Computed values

intermetallic HfCo$_{2}$Ni$_{2}$Ga$_{3}$ (No. 115) | LDA | volume: 12 Å³ per atom
K$_{2}$YO$_{6}$I (No. 225) | MACE-MPA-0 (machine-learned potential) | volume: 15 Å³ per atom
BaMg2O3 (Immm) | r²SCAN | volume: 13 Å³ per atom
WO$_{3}$ (tungsten oxide) (No. 9) | GGA-PBEsol | volume: 14 Å³ per atom; vs experimental value: WO3 (P21/c): volume 13.22 Å³/atom (diffraction)
Sc$_{5}$SiS$_{5}$ (No. 12) | GGA-PBEsol | volume: 19 Å³ per atom
BaSrTa$_{2}$N$_{2}$O$_{4}$ (No. 8) | MACE-MPA-0 (machine-learned potential) | volume: 14 Å³ per atom
BaSr$_{2}$RhO$_{5}$ (barium strontium rhodium oxide) (No. 71) | r²SCAN | volume: 15 Å³ per atom
BaSrTl$_{4}$S$_{4}$ (barium strontium thallium sulfide) (No. 10) | rev-vdW-DF2 | volume: 30 Å³ per atom
Mg$_{2}$Cd$_{2}$S$_{3}$Se (No. 47) | GGA-PBEsol | volume: 19 Å³ per atom
In$_{5}$AlAs$_{6}$ (indium aluminum arsenide) (No. 157) | LDA | volume: 27 Å³ per atom
Co10CuNi (Cm) | GGA-PBEsol (remark: doubtful: it relaxed to a cell whose proportions differ from the given one's by over 8%) | volume: 10 Å³ per atom
NaAlPH (No. 36) | GGA-PBEsol | volume: 17 Å³ per atom
intermetallic Zr$_{3}$Ir (No. 121) | GGA-PBEsol | volume: 20 Å³ per atom; vs experimental value: volume 20.59 Å³/atom (diffraction)
intermetallic TiCoAl$_{2}$ (No. 160) | r²SCAN | volume: 15 Å³ per atom
In$_{6}$Ga$_{2}$Te$_{6}$SeS (No. 1) | LDA | volume: 26 Å³ per atom
aragonite CaCO$_{3}$ (No. 62) | HSE06 | volume: 11 Å³ per atom; vs experimental value: volume 11.35 Å³/atom (diffraction)
Hg2Zn3Se4Te (R3m) | HSE06 | volume: 27 Å³ per atom
Nb$_{2}$O$_{5}$ (niobium oxide) (No. 12) | PET-OMat-S (machine-learned potential) (remark: doubtful: a label or description may not fit the structure that was computed) | volume: 19 Å³ per atom; vs experimental value: Nb2O5 (C2/c): volume 11.91 Å³/atom (diffraction)
KRb3Cl8F4 (I4/mmm) | GGA-PBEsol | volume: 26 Å³ per atom
VNi5 (C2/m) | GGA-PBEsol | volume: 11 Å³ per atom
Ga$_{12}$Sn$_{3}$Sb$_{6}$TeS$_{2}$ (No. 42) | HSE06 | volume: 28 Å³ per atom
Mg$_{2}$ZnCoF$_{8}$ (magnesium zinc cobalt fluoride) (No. 2) | GGA-PBEsol | volume: 11 Å³ per atom
Rb$_{3}$Li$_{3}$ZnCd$_{2}$S$_{6}$ (No. 22) | PET-MAD-S 1.6 (machine-learned potential) | volume: 24 Å³ per atom
CsKSiF$_{2}$Br$_{2}$Cl$_{2}$ (No. 22) | r²SCAN | volume: 28 Å³ per atom